ErAgTe2 in P-421m, at 1 GPa / DFT-PBEsol (remark: doubtful) / lattice constant c 4.682 Å
GaInCuAgSe<sub>4</sub> in No. 82, +3% (100) biaxial strain / DFT-HSE06 / lattice constant c 11.74 Å / density 5.475 g/cm³ / mean distance to the nearest neighbour 2.497 Å / shortest distance from In to its first shell of neighbours 2.622 Å / longest distance from In to its first shell of neighbours 2.628 Å / strain normal to the (100) plane -3.897 %
RhBaO<sub>6</sub>I in No. 149 / DFT-r2SCAN / lattice constant c 5.793 Å / density 5.595 g/cm³
Ca4Bi2O in I4/mmm, +3% biaxial strain in the (100) plane / DFT-HSE06 / lattice constant c 17.05 Å / density 5.065 g/cm³ / mean distance to the nearest neighbour 2.769 Å / shortest distance from Ca to its first shell of neighbours 2.338 Å / longest distance from Ca to its first shell of neighbours 2.794 Å / strain normal to the (100) plane -1.429 % [measured: unstrained Ca4Bi2O (I4/mmm): c = 16.505 Å]